{"compound": "Ba₂BiTaO₆", "space_group": "R-3, #148", "system": "at 4 GPa", "method": "r²SCAN", "strong-absorption edge at α = 10 × 10⁴ cm⁻¹ [eV]": 3.569, "optical reflectivity at a wavelength of 589 nm [%]": 16.70, "index of refraction n for 589 nm light": 2.382, "k at 589 nm": 0.000, "index of refraction n for 193 nm light": 2.047, "k at 193 nm": 1.578}
{"compound": "HfZrCo2Au2Zn2", "space_group": "P-4m2", "method": "WC", "average DOS within approximately ±0.2 eV of the Fermi level [states/eV per atom]": 0.687, "spin polarization near the Fermi level [%]": -11.09, "largest on-site spin moment [μ_B]": 0.919}
{"compound": "SmSF", "space_group": "P4/nmm, #129", "system": "at 4 GPa", "method": "GGA-PBEsol", "relative volume variation [%]": -3.808}
{"compound": "AuZn₅", "space_group": "Amm2, #38", "method": "PET-MAD-S 1.6 (machine-learned potential)", "formation energy per atom [eV atom⁻¹]": -0.1}
{"compound": "RbLiWO₄", "space_group": "P6₃, #173", "method": "HSE", "average volume per atom [A^3/atom]": 19}
{"compound": "rock-salt YSe", "space_group": "Fm-3m", "system": "+1.6% uniaxial strain along [001]", "method": "LAK", "average volume per atom [A^3/atom]": 25, "experimental value": "unstrained YSe (Fm-3m): volume 23.76 Å³/atom (diffraction)"}
{"compound": "TlPbI₃", "space_group": "Cmcm, #63", "method": "HSE06@PBE", "calculated band-gap energy [eV]": 2.7, "experimental value": "band gap 2.3 eV (indirect)"}
{"compound": "Mg₂GaAl₃O₈", "space_group": "R3m, #160", "method": "GGA-PBEsol", "low-frequency dielectric constant": 9}
{"compound": "W₃Pd₂", "space_group": "I4/mmm, #139", "method": "TM", "average DOS within approximately ±0.2 eV of the Fermi level [states/eV per atom]": 0.741}
{"compound": "In₂Ga₂AsSb₃", "space_group": "R-3m, #166", "method": "GGA-PBEsol", "formation energy per atom [eV atom⁻¹]": 0.0}
{"compound": "Hf₆CN₂", "space_group": "P-31m, #162", "system": "-1% biaxial strain in the (10-10) plane", "method": "SevenNet-0 (machine-learned potential)", "E(ε) − E(0) [meV/atom]": 2.885, "average in-plane normal stress (+ tensile, − compressive) [GPa]": -2.971}
{"compound": "LiTiSe₂", "space_group": "P-3m1, #164", "system": "at 4 GPa", "method": "GGA-PBEsol", "θD from elastic constants [K]": 403.3}
{"compound": "CdSnZn₂Te₄", "space_group": "I-4, #82", "method": "AM05", "calculated band-gap energy [eV]": 0.5}
{"compound": "CaCoAgSi₂", "space_group": "I-4m2, #119", "method": "DFT-LDA", "net spin moment [μB per atom]": 0.1}
{"compound": "BeCuGaSe₃", "space_group": "Cc, #9", "system": "-0.5% biaxial strain in the (001) plane", "method": "GGA-PBEsol", "calculated direct gap Eg,dir [eV]": 0.973}
{"compound": "Pt3CuAl4", "space_group": "Pmmm", "method": "vdW-DF-cx", "average DOS within approximately ±0.2 eV of the Fermi level [states/eV per atom]": 0.281}
{"compound": "Pd₂SiS₆", "space_group": "C2/m, #12", "method": "HSE06+D3(BJ)", "strong-absorption edge at α = 10 × 10⁴ cm⁻¹ [eV]": 1.702, "optical reflectivity at a wavelength of 589 nm [%]": 43.83, "index of refraction n for 589 nm light": 4.498, "k at 589 nm": 1.344, "index of refraction n for 193 nm light": 1.864, "k at 193 nm": 1.343}
{"compound": "Sc₄SiTe₃", "space_group": "Pm-3m, #221", "method": "MACE-MPA-0 (machine-learned potential)", "polycrystalline longitudinal elastic wave velocity vl [km/s]": 4.736, "vt (polycrystal) [km/s]": 2.752, "θD from elastic constants [K]": 314.0}
{"compound": "Ta2CrCo", "space_group": "P4/mmm", "method": "HSE", "minimum optical phonon frequency ω_min at the Γ point (imaginary modes negative) [cm-1]": 97.71}
{"compound": "Fe₅Co₂Pt", "space_group": "R3m, #160", "system": "+4.5% biaxial strain in the (0001) plane, other dimensions held", "method": "HSE", "calculated band-gap energy [eV]": 0.0}
{"compound": "NaAgZnSnS₄", "space_group": "I-4, #82", "system": "+2% biaxial strain in the (100) plane", "method": "r²SCAN", "average volume per atom [A^3/atom]": 24}
{"compound": "CF4", "space_group": "Cmc21", "system": "at 2 GPa", "method": "r²SCANh", "calculated direct gap Eg,dir [eV]": 11.79}
{"compound": "LiAlPb₂O₆", "space_group": "R3, #146", "method": "GGA-PBEsol", "average volume per atom [A^3/atom]": 11}
{"compound": "Fe₆PtPd", "space_group": "Fm-3m, #225", "system": "+1% uniaxial strain along [001]", "method": "EAM (force field)", "average volume per atom [A^3/atom]": 12}